DFT results

| crystal | symmetry | method | volume [Å³ per atom] | experiment |
|---|---|---|---|---|
| FeS$_6$V$_2$ | #12 | r2SCAN | 18.5 | - |
| KCuSc2S4 | Cmcm | HSEsol | 19.6 | - |
| Sc3TcPt2Sb3 | Imm2 | r²SCAN+rVV10 | 21.3 | - |
| SmAg6In | Fm-3m | r2SCAN | 19.6 | - |
| KLi$_2$P | #225 | r2SCAN | 18.3 | - |
| GdZnGe | P63/mmc | r2SCAN | 20.6 | - |
| CsF$_6$NiTl | #216 | r²SCAN+U | 16.8 | - |
| F$_2$Mn$_7$O$_6$ | #8 | r²SCAN+U | 14.5 | - |
| ReCl4 | P2/c | r²SCAN+rVV10 | 24.4 | - |
| BaSi(BO3)2 | R-3 | r2SCAN | 11.0 | - |
| Ba2EuNiTa2O9 | P-3m1 | r²SCAN+U | 13.3 | - |
| O$_5$V$_2$ | #80 | r2SCAN | 23.3 | O5V2 (Pmmn): volume = 12.65 Å³/atom (diffraction) |
| AgPb2BS4 | I-42m | r²SCAN+rVV10 | 20.6 | - |
| BiI$_6$Li$_2$Y | #11 | r²SCAN+D4 | 39.0 | - |
| Li2NiFeO4 | P21 | r2SCAN | 10.7 | - |
| HfFeP | P-62m | r2SCAN | 14.0 | - |